{"formula": "Be", "sg": "P63/mmc", "xc": "r²SCAN+D4", "remark": "without LO-TO splitting", "highest phonon wavenumber at q = 0 (without LO–TO splitting) [cm⁻¹]": 716}
{"formula": "HoPO₄", "sg": "I4₁/amd", "xc": "PET-OMat, harmonic, on a structure that the potential relaxed and DFT didn't", "remark": "without LO-TO splitting", "highest phonon wavenumber at q = 0 (without LO–TO splitting) [cm⁻¹]": 1012, "lab value": "highest zone-centre phonon 1055 cm⁻¹ (295 K, micro-Raman)"}